DFT results

When pyrite FeS2 (at 10 GPa) is calculated with DFT-HSE06, the theoretical band-gap energy is 1.8 eV.
When graphite (C) [P63/mmc] (+0.5% biaxial strain in the (0001) plane) is calculated with rev-vdW-DF2, the theoretical band-gap energy is 0.0 eV. In the lab, unstrained C (graphite, P63/mmc) shows a band gap of 0.0 eV (0 K).
We ran GW (G0W0 from PBEsol) on Cu2O [Pn-3m] (+1% uniaxial strain along [001]) and found that its theoretical band-gap energy is 1.3 eV. In experiments on unstrained Cu2O (Pn-3m), the band gap is 2.2 eV (0 K).
We ran GLLB-SC on B1 CaO and found that its theoretical band-gap energy is 7.3 eV. Measurements on it find a band gap of 7.03 eV.
We ran GW (G0W0 from LDA) on B1 LiF (-2% biaxial strain in the (111) plane) and found that its theoretical band-gap energy is 14.4 eV. Experimentally, unstrained LiF (rock salt, Fm-3m) has a band gap of 13.7 eV (mostly low-temperature values).
When L12 Zr3Al (at 8 GPa) is calculated with DFT-PBEsol, the theoretical band-gap energy is 0.0 eV. As measured, Zr3Al (Pm-3m) at ambient pressure has a band gap of 0 eV (a metal, no gap).
When β1-Ni3Si (+1.6% uniaxial strain along [111]) is calculated with DFT-PBEsol, the theoretical band-gap energy is 0.0 eV. In experiments on unstrained Ni3Si (Pm-3m), the band gap is 0 eV (metallic, no gap).
We ran DFT-HSE06 on 2H-YCuO2 [P63/mmc] and found that its theoretical band-gap energy is 3.5 eV. As measured, YCuO2 (phase not stated) has an optical gap of 3.5 eV.
We ran GW (G0W0 from PBE) on tetragonal Al2AsSb [P-4m2] (+1.2% uniaxial strain along [001]) and found that its theoretical band-gap energy is 1.3 eV.
When zinc-blende AlAs [F-43m] (-2% uniaxial strain along [111]) is calculated with GW (G0W0 from PBE), the theoretical band-gap energy is 1.9 eV. Measurements on unstrained AlAs (F-43m) find a band gap of 2.17 eV (298 K).
We ran DFT-HSE06 on trigonal Al2BP3 [P3m1] (-2.4% biaxial strain in the (0001) plane) and found that its theoretical band-gap energy is 1.2 eV.
We ran PBE0@PBE on RbAgCl2 [P4/mmm] and found that its theoretical band-gap energy is 3.7 eV.
When B1 MgS is calculated with DFT-PBEsol, the theoretical band-gap energy is 2.7 eV.
When tetragonal TiWRuIr [P4mm] (on the lattice of TiWRuCu) is calculated with r2SCAN+SOC, the theoretical band-gap energy is 0.0 eV.
We ran DFT-r2SCAN on fcc Sr and found that its theoretical band-gap energy is 0.0 eV. In experiments on it, the band gap is 0 eV (fcc, a metal, no gap).
When SnSb [Fm-3m] (on the lattice of SnAs) is calculated with DFT-PBEsol, the theoretical band-gap energy is 0.0 eV. Measurements on unstrained SnSb (alloy, R-3m) find a band gap of 0 eV (metallic, no gap).
When hexagonal BN [P63/mmc] is calculated with GW (G0W0 from PBE), the theoretical band-gap energy is 2.0 eV. In the lab, BN (phase not stated) shows a band gap of 6.4 eV (300 K, indirect).
When calcite-type MgCO3 is calculated with PBE+D3(BJ), the theoretical band-gap energy is 5.1 eV.
We ran HSE06@PBE on KTaO3 [Pm-3m] (at 4 GPa) and found that its theoretical band-gap energy is 4.0 eV. In experiments on KTaO3 (Pm-3m) at ambient pressure, the band gap is 3.6 eV (powder, diffuse reflectance absorption spectroscopy).
When tetragonal B2AsSb [P-4m2] (+1% biaxial strain in the (100) plane) is calculated with DFT-PBEsol, the theoretical band-gap energy is 0.7 eV.
When tetragonal Zn2TeSe [P-4m2] is calculated with DFT (LDA), the theoretical band-gap energy is 0.9 eV. When ZnSe0.5Te0.5 (alloy, F-43m) is measured, the band gap is 2.3 eV.
We ran DFT (LDA) on tetragonal CaNi2Ge2 [I4/mmm] (on the lattice of CaPd2Ge2) and found that its theoretical band-gap energy is 0.0 eV.
When wurtzite GeC (at 3 GPa) is calculated with WC, the theoretical band-gap energy is 2.3 eV.
When fcc Al (+0.75% biaxial strain in the (001) plane) is calculated with DFT-PBE, the theoretical band-gap energy is 0.0 eV. In the lab, unstrained Al (Fm-3m) shows a band gap of 0 eV (a metal, no gap).
We ran GW (G0W0 from PBE) on cubic CdF2 (at 2.5 GPa) and found that its theoretical band-gap energy is 5.7 eV. In the lab, CdF2 (Fm-3m) at ambient pressure shows a band gap of 8.0 eV (approximate value).
When tetragonal RbCaAs [P4/nmm] is calculated with DFT-HSE06, the theoretical band-gap energy is 2.1 eV.
When rhombohedral Ga2PSb [R-3m] (on the lattice of In2PSb) is calculated with DFT-PBEsol, the theoretical band-gap energy is 0.0 eV.
We ran PBE0@PBE on marcasite-type RuAs2 and found that its theoretical band-gap energy is 1.5 eV. When it is measured, the band gap is 0.69 eV (powder, temperature-dependent resistivity).
When trigonal BaMg2Sb2 [P-3m1] (at 4.5 GPa) is calculated with LDA (VWN), the theoretical band-gap energy is 0.7 eV.
When InGa3As4 [I-42m] is calculated with DFT-r2SCAN, the theoretical band-gap energy is 0.6 eV. In the lab, In0.25Ga0.75As (alloy, F-43m) shows a band gap of 1.18 eV (film, strained on GaAs, optical measurement).
When Ni3In2S2 shandite is calculated with DFT (LDA), the theoretical band-gap energy is 0.0 eV.
When rock-salt RbBr [Fm-3m] is calculated with r2SCAN0, the theoretical band-gap energy is 6.6 eV. In experiments on it, the band gap is 7.4 eV (rocksalt).